Computed values

crystal; space group; case; theory; remark; result; measured
Pb5SnS4Se2; Pm; -; HSE06; -; "theoretical largest gap near EF 0.691 eV; theoretical energy separation between the highest filled and lowest empty states 0.691 eV"; -
2H-CuAlO2; P63/mmc; Mn substituting for Cu (MnCu), 1 out of 8; r2SCAN; -; "theoretical largest gap near EF 0.293 eV; theoretical energy separation between the highest filled and lowest empty states 0.121 eV"; -
Rb3NaRu2O8; P-3m1; neutral Na interstitial, 28-atom cell; B3PW91; doubtful; theoretical largest gap near EF 1.145 eV; -
Ir1 Mg1 Ru1 Ta1; F-43m; Al substituting for Mg (AlMg), 1 out of 8; HSE06; -; "theoretical largest gap near EF 0.384 eV; theoretical energy separation between the highest filled and lowest empty states 0.000 eV"; -
Hg1 Mg3 S4; Pmn21; Bi substituting for Mg (BiMg) (site 2 of 2), 1 out of 12; HISS; doubtful; theoretical largest gap near EF 1.355 eV; -
Ag2GeS3; Cmc21; -; AM05; -; "theoretical largest gap near EF 0.570 eV; theoretical energy separation between the highest filled and lowest empty states 0.570 eV"; band gap 2.04 eV (powder, UV-vis diffuse reflectance)
Na1 O6 Ru1 Sr3; R-3c; -; HSE06; not the ground state; "theoretical largest gap near EF 2.467 eV; theoretical energy separation between the highest filled and lowest empty states 2.467 eV; highest spin magnetic moment among all atomic sites 1.866 μ_B"; -
polar orthorhombic ZrO2; -; -; HSE06; -; "theoretical largest gap near EF 5.540 eV; theoretical energy separation between the highest filled and lowest empty states 5.540 eV"; ZrO2 (phase not stated): band gap 6.0 eV (298 K)
Hf1 S5 Se3 Sn3; Pm; neutral Se antisite on the S site (SeS) (site 5 of 5), 36-atom simulation cell; rVV10; -; "theoretical largest gap near EF 0.219 eV; theoretical energy separation between the highest filled and lowest empty states 0.219 eV"; -
AgMnInTe3; P1; I substituting for Te (next to 1 Ag, 1 In and 2 Mn), 1 in 18; HSE06; -; "theoretical largest gap near EF 0.701 eV; total spin magnetic moment of the cell 1 μ_B; highest spin magnetic moment among all atomic sites 4.591 μ_B"; -
CaBi2O4; C2/m; -; GW (G0W0 from HSE06); -; "theoretical largest gap near EF 3.174 eV; theoretical energy separation between the highest filled and lowest empty states 3.174 eV"; -
C6NH6Br3; P21/m; neutral H-site vacancy (VH) (site 3 of 5), 32-atom simulation cell; HSE06@PBE; -; "theoretical largest gap near EF 2.830 eV; theoretical energy separation between the highest filled and lowest empty states 2.830 eV; total spin magnetic moment of the cell 1 μ_B; highest spin magnetic moment among all atomic sites 0.303 μ_B"; -
I1 Mg2 S2 Te5 Zn6; Cm; two solute atoms far from each other; HSE06; doubtful; theoretical largest gap near EF 1.752 eV; -
As4 Ga3 In1; Pm; neutral As antisite on the In site (AsIn), 32-atom simulation cell; HSE06; -; "theoretical largest gap near EF 0.267 eV; theoretical energy separation between the highest filled and lowest empty states 0.267 eV"; In0.25Ga0.75As (alloy, F-43m): band gap 1.18 eV (film, strained on GaAs, optical measurement)
2H-SnS2; -; -; HSE06+D3(BJ); -; "theoretical largest gap near EF 2.332 eV; theoretical energy separation between the highest filled and lowest empty states 2.332 eV"; band gap 2.1 eV (n-type)
La2 O6 Pd1 Zn1; R-3; -; RS-DDH; -; "theoretical largest gap near EF 2.778 eV; theoretical energy separation between the highest filled and lowest empty states 2.778 eV"; -
As2 Au3 Cs1 Rb2; R-3m; neutral As-site vacancy (VAs), 32-atom simulation cell; TASK; doubtful; theoretical largest gap near EF 1.419 eV; -
Br1 H1 K2 S1; P21/m; neutral S-site vacancy (VS), 40-atom simulation cell; DD-RSH-CAM; -; "theoretical largest gap near EF 5.993 eV; theoretical energy separation between the highest filled and lowest empty states 5.993 eV"; -
Cs1 F2; I4/mmm; neutral O interstitial (O_i), 30-atom simulation cell; HSE06; -; "theoretical largest gap near EF 3.645 eV; theoretical energy separation between the highest filled and lowest empty states 3.645 eV"; -
Ca2CoTeO6; P21/c; In substituting for Ca, 1 in 8; HSE06; doubtful: the moment doesn't fit the electron count, so bands are partly filled on this k-mesh; "theoretical largest gap near EF 2.504 eV; theoretical energy separation between the highest filled and lowest empty states 0.000 eV; total spin magnetic moment of the cell 11.25 μ_B; highest spin magnetic moment among all atomic sites 2.681 μ_B"; -
c-Na3PSe4; -; Sb substituting for Se (SbSe), 1 out of 16; HSE06; -; "theoretical largest gap near EF 1.052 eV; theoretical energy separation between the highest filled and lowest empty states 0.000 eV; total spin magnetic moment of the cell 1 μ_B; highest spin magnetic moment among all atomic sites 0.291 μ_B"; -
scheelite-type SrCrO4; -; W substituting for Cr (WCr), 1 out of 4; r2SCAN; -; "theoretical largest gap near EF 2.855 eV; theoretical energy separation between the highest filled and lowest empty states 2.855 eV"; SrCrO4 (P21/c): optical gap 2.45 eV (taken as an indirect gap, at an unstated temperature, by optical absorption, on a single crystal)
Cu3 Fr1 S2; P-3m1; Ag substituting for Cu (AgCu), 1 out of 18; B1WC; -; "theoretical largest gap near EF 2.735 eV; theoretical energy separation between the highest filled and lowest empty states 2.735 eV"; -
Cd1 Pb1 Se1 Te1; P1; neutral Te antisite on the Cd site (TeCd) (site 2 of 3), 36-atom simulation cell; r2SCAN50; -; "theoretical largest gap near EF 2.819 eV; theoretical energy separation between the highest filled and lowest empty states 2.819 eV"; -